DFT results

Measurements on unstrained Ti3InN (Pm-3m) find a = 4.19 Å (powder). Measurements on unstrained Ti3InN (cubic, Pm-3m) find a density of 6.15 g/cm³ (X-ray density). According to DFT (r2SCAN), inverse perovskite Ti3InN (+2.4% (111) biaxial strain) has a lattice constant a of 4.217 Å, a density of 6.043 g/cm³, a mean distance to the nearest neighbour of 2.273 Å, a shortest distance from Ti to its first shell of neighbours of 2.108 Å, a longest distance from Ti to its first shell of neighbours of 2.108 Å and a strain normal to the (111) plane of -2.797 %.